Computed values

formula; symmetry; system; method; remark; result; experimental value
rhombohedral Ru6NiAl7; #148; Si atom occupying an Al lattice site (Si(Al)) (next to 1 Ni and 7 Ru), substituted fraction x = 1/14; HSE06; -; density of states within about 0.4 eV of the Fermi level 0.323 states/eV per atom; -
orthorhombic TiNi2Cu(001) surface; #59; 13.1 Å thick layer; HLE17; -; density of states within about 0.2 eV of the Fermi level 0.708 states/eV per atom; -
MgB2; -; slab model of the (10-11) surface, about 11 Å thick, with gold in place of the outermost magnesium; HSE06; -; density of states within about 0.2 eV of the Fermi level 0.111 states/eV per atom; -
orthorhombic IrCuAl2; #67; -; r²SCAN; -; "lattice constant a 5.073 Å; lattice constant b 8.055 Å; lattice constant c 5.203 Å"; a = 5.065 Å (X-ray powder diffraction, on the paper's own axes)
triclinic Bi2S3; #2; neutral S vacancy (V(S)) (2-fold site), Bi-rich case, periodic cell with 30 atoms; HSE06; doubtful: it includes the strain energy of another functional's geometry; formation energy 0.99 eV; -
orthorhombic Ca3MgS2O2; #65; -; GGA-PBEsol; -; volume 17.6 Å³/atom; -
W2Mo3S10; Cm; -; r2SCAN+rVV10; doubtful; electron effective mass 0.66 m_e; -
tetragonal CeMnSi; #129; -; GGA-PBEsol; -; "lattice constant a 4.096 Å; lattice constant c 6.390 Å"; a = 4.124, c = 7.329 Å (powder X-ray diffraction)
monoclinic IrSi(010) surface; #14; 20.5 Å thick layer; SevenNet-l3i5 (machine-learned potential); -; surface energy 1.33 J/m2; -
tetragonal MoW2Pt12; #87; -; EAM (force field); -; "elastic constant C44 57.62 GPa; highest zone-centre vibration of the computed cell 163.7 cm⁻¹; energy of mixing from MoPt4 and WPt4 in the I4/m structure -0.614 meV/atom; Poisson's ratio (Hill average) 0.415; longitudinal speed of sound in a polycrystal 3.759 km/s; transverse speed of sound in a polycrystal 1.435 km/s"; -
hexagonal MgZrAl(10-10) surface; #189; 13.6 Å thick layer; r2SCAN+rVV10; doubtful: it includes the strain energy of another functional's geometry; surface energy 1.75 J/m2; -
1T-HfSe2; P-3m1; sheet, 1 layer; r2SCAN+D3(BJ); -; formation energy -1.48 eV/atom; -